At the DFT (r2SCAN) level, Al3BN2P2 (space group P-4m2) shows a lattice parameter a of 3.319 Å, a unit-cell parameter c of 9.327 Å, a calculated density of 2.937 g/cm^3 and an average nearest-neighbor distance of 1.956 Å.
According to hybrid DFT (HSE06), molybdenum indium antimonide (Mo2In3Sb) (space group Fmm2, No. 42) has a calculated band gap of 0.0 eV.
According to DFT (PBEsol), 1T-PdSe2 (space group P-3m1) (+2.25% shear strain between [0001] and [1-100]) has an electronic DOS in a window of about ±0.2 eV centered on the Fermi energy of 0.398 states/eV per atom, an average band velocity magnitude at E_F of 5.827 10⁵ m/s, an energy relative to the unstrained structure of 0.512 meV/atom and a τ of 0.484 GPa.
At the WC level, Cd2BaP2 (space group I4/mmm) shows a mean atomic volume of 24 Å3/atom.
According to DFT (PBEsol), scandium gallium aluminum nitride (ScGaAlN3) (space group I4mm, No. 107) (remark: doubtful) has a mean clamped-ion dielectric constant of 9.900 and a zero-frequency electronic refractive index (directional average) of 3.147.
According to r²SCAN+rVV10, Ni2SeO (space group Fmmm) (remark: doubtful: the cell and its end members may not have kept one structure) has an excess enthalpy over a mechanical mixture of P42/mmc NiO and P42/mmc NiSe of 296.1 meV/atom.
At the DFT (PBEsol) level, CsRbAu2Te2Se4 (space group C2, No. 5) (-0.5% strain applied along the [100] axis) shows an energy relative to the unstrained structure of 0.056 meV/atom and a σ (uniaxial, tension positive) of -0.117 GPa.
At the DFT (r2SCAN) level, strontium rhodium germanide (SrRhGe3) (space group I4mm, No. 107) (at p = 10 GPa) shows a volumetric change of -8.761 %.
At the vdW-DF-C09 level, ordered WSe1.5Te0.5 (space group Imm2, No. 44) (remark: doubtful: it includes the strain energy of another functional's geometry) shows a formation enthalpy of -0.4 eV atom⁻¹.
At the PBEsol+SOC level, corundum divanadium trioxide (space group R-3c, No. 167) (-2% isotropic strain within the (10-10) plane) shows an electronic DOS in a window of about ±0.2 eV centered on the Fermi energy of 0.363 states/eV per atom, a max. atomic spin moment m_s of 0.993 μ_B and a largest absolute orbital contribution to an atom's magnetic moment of 0.011 μ_B. In experiments on unstrained V2O3 (R-3c), the ordered moment is 1.2 μB (for V).
According to DFT (r2SCAN), the Ag-Pd-Zn compound Ag2Pd3Zn (space group P4/mmm, No. 123) has a lattice parameter a of 2.917 Å, a unit-cell parameter c of 10.82 Å, a calculated density of 10.83 g/cm^3 and an average nearest-neighbor distance of 2.694 Å.
According to hybrid DFT (HSE06), AgInTe2O8 (space group C2/m) has a lowest ω_opt(Γ) (< 0 if imaginary) of 35.18 cm⁻¹.
At the MS-PBEl level, gahnite (zinc aluminate) (-3% isotropic strain within the (110) plane) shows a mean atomic volume of 9 Å3/atom. In the lab, unstrained ZnAl2O4 (Fd-3m) shows a volume of 9.46 Å³/atom (diffraction).
According to DFT-LDA, lead diselenide (PbSe2) (space group I4/mcm, No. 140) has a mean atomic volume of 25 Å3/atom.
At the DFT (PBEsol) level, francium sodium gallium fluoride (Fr2NaGaF6) (space group Fm-3m, No. 225) shows a mean atomic volume of 17 Å3/atom.
According to hybrid DFT (HSE06), SrCaC4N4S4 (space group C2) has a mean atomic volume of 19 Å3/atom.